| Compound | Space group | Case | Method | Remark | Result | expt. |
|---|---|---|---|---|---|---|
| monoclinic HfO<sub>2</sub> (001) surface | - | 7.8 Å slab | DFT (PBE) | - | surface energy per unit area 1.45 J m⁻² | - |
| orthorhombic NaO4Cl | Cmcm | (001) surface, 10.7 Å film | DFT (PBEsol) | - | theoretical direct band gap 5.925 eV | - |
| ordered In<sub>0.25</sub>Ga<sub>0.75</sub>As<sub>0.25</sub>P<sub>0.25</sub>Sb<sub>0.5</sub> | Cm | - | DFT (PBEsol) | - | average distance from Ga to its 4 nearest neighbors 2.554 Å | - |
| ordered In<sub>0.5</sub>Ga<sub>0.5</sub>AlO<sub>3</sub> | P1 | neutral fluorine at an interstitial site, 30-atom host supercell | r2SCAN meta-GGA | - | maximum atomic displacement in the host lattice 0.914 Å | - |
| Hf<sub>2</sub>TiSnO<sub>8</sub> | P2 | - | DFT (PBE) | - | energy of mixing ΔE<sub>mix</sub> (reference states: HfTiO<sub>4</sub> and HfSnO<sub>4</sub>, both in space group P2/c) 9.739 meV per atom | - |
| ordered NiPS<sub>1.5</sub>Te<sub>1.5</sub> | Cm | 2D slab, 1-layer | rev-vdW-DF2 | - | formation energy per atom -0.07 eV per atom | - |
| LiCuS | P4<sub>2</sub>/mmc | - | DFT (PBEsol) | - | average electron effective mass 0.10 m_0 | - |
| ordered PtGe<sub>0.5</sub>Si<sub>0.5</sub> (100) surface | Pmn2<sub>1</sub> | 7.2 Å slab | DFT (PBEsol) | - | surface energy per unit area 1.53 J m⁻² | - |
| MoPtNi | Imm2 | neutral antisite platinum on the nickel sublattice, 27-atom host supercell | RPBE | - | electronic DOS in a window of about ±0.4 eV centered on the Fermi energy 0.660 states/eV per atom | - |
| ordered Na<sub>0.5</sub>Li<sub>0.5</sub>AlS<sub>2</sub> (11-20) surface | P3m1 | 5.8 Å slab | DFT (PBE) | - | mean NN distance 2.302 Å; film thickness (nucleus to nucleus) 5.178 Å; closest atom–atom distance 2.113 Å | - |
| rutile GeO<sub>2</sub> | P4<sub>2</sub>/mnm | - | DFT-LDA | - | atomic volume 9.2 Å3/atom | volume 9.21 Å³/atom (diffraction) |
| TiPtSi<sub>2</sub> | Pmn2<sub>1</sub> | - | r2SCAN meta-GGA | - | formation energy per atom -0.57 eV per atom | - |
| Ta<sub>2</sub>Si (101) surface | I4/mcm | 9.8 Å slab | DFT (PBEsol) | - | electronic DOS in a window of about ±0.2 eV centered on the Fermi energy 0.821 states/eV per atom | - |
| HfSiO4 | I41/amd | (110) surface, 7.0 Å film | DFT (PBE) | - | surface energy per unit area 1.19 J m⁻² | - |
| Be4SeS3 | P-43m | - | optB88-vdW | - | atomic volume 15.0 Å3/atom | - |
| GeSiN2O | Cc | (010) surface, 5.7 Å film | DFT (PBEsol) | doubtful: it includes the strain energy of another functional's geometry | surface energy per unit area 1.88 J m⁻² | - |
| sphalerite (ZnS) | - | (110) facet, 15.4 Å slab | PET-OMAD-S (machine-learned potential) | - | surface energy per unit area 0.51 J m⁻² | - |
| TaWMo<sub>2</sub>Se<sub>8</sub> | Pmm2 | neutral molybdenum vacancy defect (site 2 of 2), 24 atoms per supercell, pure elements as reference | PBE+D3(BJ) | - | formation energy E<sub>f</sub> 5.29 eV | - |
| Nb<sub>6</sub>BiSb | Pm-3 | - | r2SCAN+SOC | - | electronic DOS in a window of about ±0.4 eV centered on the Fermi energy 0.592 states/eV per atom | - |
| Se<sub>5</sub>S<sub>4</sub> | P1 | - | MACE-MPA-0+D3(BJ) (machine-learned potential) | doubtful: it relaxed to a cell whose proportions differ from the given one's by over 8% | isotropic shear modulus μ (Hill approximation) 6.57 GPa; Hill-averaged Young's modulus 17.52 GPa; largest normal-mode wavenumber at the simulation cell's Brillouin-zone center 319.6 1/cm; alloy formation energy referenced to the P3121 phases of selenium and sulfur 39.12 meV per atom; Hill-averaged Poisson ratio 0.334; v<sub>L</sub> (polycrystal) 2.748 km/s | - |
| ZrTiN2 | Cmmm | neutral Zr vacancy (site 1 of 2), 32-atom cell, from the pure elements | DFT-LDA | doubtful: it includes the strain energy of another functional's geometry | formation energy E<sub>f</sub> 4.03 eV | - |
| ordered InTe<sub>0.25</sub>Se<sub>0.25</sub>S<sub>0.5</sub> | Cm | 2D slab, 3-layer slab | HSE06@PBE | - | theoretical direct band gap 1.447 eV | - |
| TiTaSi<sub>4</sub> (010) surface | Amm2 | 7.1 Å slab | DFT (PBE) | doubtful: it includes the strain energy of another functional's geometry | surface energy per unit area 1.73 J m⁻² | - |
| ordered Mg<sub>0.5</sub>Hg<sub>0.5</sub>S (11-20) surface | R3m | 4.1 Å slab | DFT-LDA | - | CBM depth below vacuum 3.81 eV | - |